Benchmark for SiBiTe3 (R-3)

Lattice constant c. Experiment gives 21.343 Å (powder X-ray diffraction). Calculations give 21.84 Å with r2SCAN+D3(BJ) and 22.02 Å with HSE06+D3.

Band gap. In the lab it is 0.25 eV (infrared absorption edge). Calculations give 0.30 eV with PBEsol+D3(BJ), 1.07 eV with sX-LDA, 1.05 eV with r2SCAN+D3(BJ), 1.24 eV with DFT-HSE06, 1.11 eV with DFT-r2SCAN, 1.09 eV with r2SCAN+D4, 1.43 eV with GW (G₀W₀@r2SCAN), 0.81 eV with SCAN+rVV10, 1.03 eV with MS1, 1.34 eV with DD-r2SCANH, 0.70 eV with DFT (LDA), 1.02 eV with r2SCAN+rVV10, 0.55 eV with rev-vdW-DF2 and 1.44 eV with B1WC.

Lattice thermal conductivity at 300 K. In the lab it is 1.01 W/(m K) (thermal conductivity, polycrystal, 310 K, less the electrons' part), 0.84 W/(m K) (thermal conductivity, single crystal, 320 K, less the electrons' part) and 0.85 W/(m K) (thermal conductivity, polycrystal, 310 K, less the electrons' part). Calculations give 2.1 W/(m K) with r2SCAN+rVV10 and 2.09 W/(m K) with Boltzmann equation in r2SCAN+rVV10.